DFT results

Calculations on aluminum selenide (Cc) (start: r²SCAN) with G₀W₀@r2SCAN yield a smallest vertical quasi-particle gap at the G₀W₀ level with an r²SCAN reference of 3.58 eV and an energy difference between the lowest direct and fundamental quasiparticle gaps (G₀W₀, r²SCAN starting point) of 0.02 eV. In experiments on it, the band gap is 3.1 eV (α, monoclinic).
With G₀W₀@r2SCAN, we obtain for β-tantalum oxynitride (start: r²SCAN) a smallest vertical quasi-particle gap at the G₀W₀ level with an r²SCAN reference of 3.23 eV and an energy difference between the lowest direct and fundamental quasiparticle gaps (G₀W₀, r²SCAN starting point) of 0.20 eV. As measured, it has a smallest direct gap of 2.67 eV (powder, optical).
With G₀W₀@r2SCAN, we obtain for Tl₃NbSe₄ (I4̄3m) (start: r²SCAN) a smallest vertical quasi-particle gap at the G₀W₀ level with an r²SCAN reference of 2.98 eV and an energy difference between the lowest direct and fundamental quasiparticle gaps (G₀W₀, r²SCAN starting point) of 0.00 eV.
Calculations on CaGe2O3 (Pnma) (start: r²SCAN) with G₀W₀@r2SCAN yield a smallest vertical quasi-particle gap at the G₀W₀ level with an r²SCAN reference of 4.00 eV and an energy difference between the lowest direct and fundamental quasiparticle gaps (G₀W₀, r²SCAN starting point) of 0.22 eV.
Calculations on LuAsO4 (I41/amd) (start: r²SCAN) with G₀W₀@r2SCAN yield a smallest vertical quasi-particle gap at the G₀W₀ level with an r²SCAN reference of 7.09 eV and an energy difference between the lowest direct and fundamental quasiparticle gaps (G₀W₀, r²SCAN starting point) of 0.05 eV.
Calculations on Ga₄Sb₃P (P4̄3m) (start: r²SCAN) with G₀W₀@r2SCAN yield a smallest vertical quasi-particle gap at the G₀W₀ level with an r²SCAN reference of 0.90 eV and an energy difference between the lowest direct and fundamental quasiparticle gaps (G₀W₀, r²SCAN starting point) of 0.27 eV.
Calculations on Mg₂Ge₂As₃P (C2) (start: r²SCAN) with G₀W₀@r2SCAN yield a smallest vertical quasi-particle gap at the G₀W₀ level with an r²SCAN reference of 2.06 eV and an energy difference between the lowest direct and fundamental quasiparticle gaps (G₀W₀, r²SCAN starting point) of 0.00 eV.
With G₀W₀@r2SCAN, we obtain for MgZn2S3 (Cmc21) (start: r²SCAN) a smallest vertical quasi-particle gap at the G₀W₀ level with an r²SCAN reference of 4.28 eV and an energy difference between the lowest direct and fundamental quasiparticle gaps (G₀W₀, r²SCAN starting point) of 0.00 eV.
Calculations on Sb₃AsS₆ (Pmn2₁) (start: r²SCAN) with G₀W₀@r2SCAN yield a smallest vertical quasi-particle gap at the G₀W₀ level with an r²SCAN reference of 1.65 eV and an energy difference between the lowest direct and fundamental quasiparticle gaps (G₀W₀, r²SCAN starting point) of 0.01 eV.
Calculations on wurtzite-derived Zn₃MoN₄ (start: r²SCAN) with G₀W₀@r2SCAN yield a smallest vertical quasi-particle gap at the G₀W₀ level with an r²SCAN reference of 3.57 eV and an energy difference between the lowest direct and fundamental quasiparticle gaps (G₀W₀, r²SCAN starting point) of 0.24 eV.
Calculations on gamma-lead tetragermanate (start: r²SCAN) with G₀W₀@r2SCAN yield a smallest vertical quasi-particle gap at the G₀W₀ level with an r²SCAN reference of 6.32 eV and an energy difference between the lowest direct and fundamental quasiparticle gaps (G₀W₀, r²SCAN starting point) of 0.12 eV.
Calculations on CdI2-type germanium diiodide (start: r²SCAN) with G₀W₀@r2SCAN yield a smallest vertical quasi-particle gap at the G₀W₀ level with an r²SCAN reference of 2.77 eV and an energy difference between the lowest direct and fundamental quasiparticle gaps (G₀W₀, r²SCAN starting point) of 0.00 eV. In experiments on it, the band gap is 2.59 eV (optical measurement).
With G₀W₀@r2SCAN, we obtain for Li₈GeO₆ (P6₃cm) (start: r²SCAN) a smallest vertical quasi-particle gap at the G₀W₀ level with an r²SCAN reference of 7.08 eV and an energy difference between the lowest direct and fundamental quasiparticle gaps (G₀W₀, r²SCAN starting point) of 0.00 eV.
Calculations on Ba2Ag2HfSe5 (C2/m) (start: r²SCAN) with G₀W₀@r2SCAN yield a smallest vertical quasi-particle gap at the G₀W₀ level with an r²SCAN reference of 1.52 eV and an energy difference between the lowest direct and fundamental quasiparticle gaps (G₀W₀, r²SCAN starting point) of 0.34 eV.
With G₀W₀@r2SCAN, we obtain for CaMg₂P₂ (P3̄m1) (start: r²SCAN) a smallest vertical quasi-particle gap at the G₀W₀ level with an r²SCAN reference of 3.65 eV and an energy difference between the lowest direct and fundamental quasiparticle gaps (G₀W₀, r²SCAN starting point) of 1.03 eV.
With G₀W₀@r2SCAN, we obtain for FeSi-type ruthenium monosilicide (P2₁3) (start: r²SCAN) a smallest vertical quasi-particle gap at the G₀W₀ level with an r²SCAN reference of 0.56 eV and an energy difference between the lowest direct and fundamental quasiparticle gaps (G₀W₀, r²SCAN starting point) of 0.12 eV. Experiment gives RuSi (P213) a band gap of 0.26 eV (electrical transport).